Simulation summary

We ran DFT (PBEsol) on half-Heusler HfPtGe (+2.4% strain applied along the [001] axis) and found that its energy relative to the unstrained structure is 4.114 meV/atom and its uniaxial normal stress (compression negative) is 2.947 GPa.
When TiV4W (No. 216) (biaxially strained by -2% in the (001) plane) is calculated with TM, the mean density of states in a window of roughly ±0.2 eV centred on EF is 1.478 states/eV per atom, the energy relative to the unstrained structure is 9.677 meV/atom and the mean in-plane stress σ∥ (positive = tensile) is -5.715 GPa.
We ran LAK on Mg2ZnCu3 (No. 166) and found that its volume per atom is 15 Å3/atom.
We ran r2SCAN meta-GGA on KNa2BiBr6 (No. 146) and found that its hole effective mass (harmonic mean over directions) is 3.085 m0.
When Sc2InYN4 (No. 10) is calculated with SG4 (remark: without LO-TO splitting), the ω_max(Γ) is 608 cm^-1.
When TiCu2Al (Fm-3m) is measured, the volume is 13.66 Å³/atom (diffraction). We ran r2SCAN meta-GGA on TiCu2Al (No. 99) and found that its volume per atom is 14 Å3/atom.
We ran r2SCAN meta-GGA on SrCaPtCu (F-43m) (remark: without LO-TO splitting) and found that its ω_max(Γ) is 181 cm^-1.
We ran DFT (PBEsol) on InBiSe2 (No. 160) and found that its formation enthalpy is -0.3 eV/atom.
When AgAlO2 (I-42d) is calculated with PET-OMAD-S (machine-learned potential), the polycrystalline shear modulus in the Voigt-Reuss-Hill approximation is 27.39 GPa, the Young's modulus (Voigt–Reuss–Hill average) is 76.54 GPa, the E − E(R-3m) is 141.7 meV/atom, the polycrystalline Poisson's ratio ν (Hill average) is 0.397, the longitudinal acoustic velocity (polycrystalline average) is 5.396 km s⁻¹ and the polycrystalline transverse sound velocity is 2.228 km s⁻¹.
When Ir2Cu3Al3 (No. 189) is calculated with DFT (PBEsol), the mean density of states in a window of roughly ±0.2 eV centred on EF is 0.275 states/eV per atom, the polycrystalline shear modulus in the Voigt-Reuss-Hill approximation is 64.15 GPa, the Young's modulus (Voigt–Reuss–Hill average) is 170.8 GPa, the c11 is 238.8 GPa, the c12 is 152.7 GPa and the c13 is 105.4 GPa.
When Y3Pd2Zn (No. 123) is calculated with rVV10, the mean density of states in a window of roughly ±0.2 eV centred on EF is 0.700 states/eV per atom.
We ran r2SCAN meta-GGA on Ba2MgAu (No. 38) and found that its volume per atom is 39 Å3/atom.
Experimentally, unstrained NiSi (Pnma) has a volume of 12.15 Å³/atom (diffraction). When orthorhombic nickel monosilicide (No. 62) (biaxially strained by +4.5% in the (001) plane) is calculated with PET-OMat-S (machine-learned potential), the volume per atom is 13 Å3/atom.
When CaIn2Ga2 (No. 164) is calculated with optB88-vdW, the formation enthalpy is -0.2 eV/atom.
We ran MN12-SX on HfSiC2 (P3m1) (-0.5% uniaxial strain along [0001]) and found that its calculated energy gap is 2.1 eV.
We ran optPBE-vdW on Sn2TeS2 (No. 12) and found that its formation enthalpy is -0.4 eV/atom.
When WV (No. 227) is calculated with r²SCAN+SOC, the mean density of states in a window of roughly ±0.2 eV centred on EF is 0.924 states/eV per atom.
When Ga2Se5 (No. 12) is calculated with DFT-LDA, the CBM effective mass is 0.17 m0.
When TiAlB4 (P6/mmm) (2 + 2 superlattice) is calculated with DFT-LDA, the formation enthalpy is -0.6 eV/atom.
We ran r2SCAN meta-GGA on Fe3GaSb2 (P6/mmm) and found that its formation enthalpy is 0.1 eV/atom.
When Hg4BeSeTe4 (No. 160) is calculated with PET-OMAD-S (machine-learned potential), the incompressibility is 45 GPa.
We ran DFT (PBEsol) on BeCdGe2As4 (No. 82) (remark: without LO-TO splitting) and found that its ω_max(Γ) is 482 cm^-1.
When Ba3Ca3Se5S (No. 8) is calculated with r2SCAN meta-GGA, the density is 4.337 g/cm3, the ⟨dNN⟩ is 3.044 Å, the cell length a is 7.647 Å, the lattice constant b is 13.24 Å, the lattice parameter c is 7.688 Å and the conventional unit-cell parameter β is 109.4 degrees.
When CeZrPd2Sb2 (No. 164) is calculated with DFT (PBEsol) (remark: not the ground state), the polycrystalline transverse sound velocity is 2.150 km s⁻¹ and the θD from elastic constants is 259.4 K.
We ran DFT (PBEsol) on La4N2Se3 (No. 15) and found that its volume per atom is 25 Å3/atom.
When Ca2ZnH3O3F3 (No. 8) is calculated with HSE06 hybrid DFT, the calculated energy gap is 6.1 eV.
We ran r2SCAN meta-GGA on ordered Sn0.5Ge0.25Si0.25 (No. 5) (+1.2% strain applied along the [100] axis) and found that its energy relative to the unstrained structure is 1.231 meV/atom and its uniaxial normal stress (compression negative) is 1.175 GPa.
When B5N3As2 (Amm2) is calculated with DFT (PBEsol), the formation enthalpy is -0.3 eV/atom.
We ran WC on rock-salt ZnTe (Fm-3m) and found that its mean density of states in a window of roughly ±0.2 eV centred on EF is 0.528 states/eV per atom.
We ran r²SCAN0 on ScRhS (No. 216) and found that its calculated energy gap is 1.2 eV.
When Mn3Pb (No. 194) is calculated with DFT (PBEsol), the total magnetic moment per atom is 1.2 μ_B/atom.
When ordered MgSe0.5Te0.5 (No. 166) (-0.5% strain applied along the [1-100] axis) is calculated with DFT (PBEsol) (remark: doubtful: the differences between the cells may be largely numerical noise or rounding), the orientation-averaged phonon thermal conductivity at room temperature is 2.811 W/(m·K) and the direction-averaged lattice contribution to the thermal conductivity at room temperature with every element isotopically pure is 2.850 W/(m·K).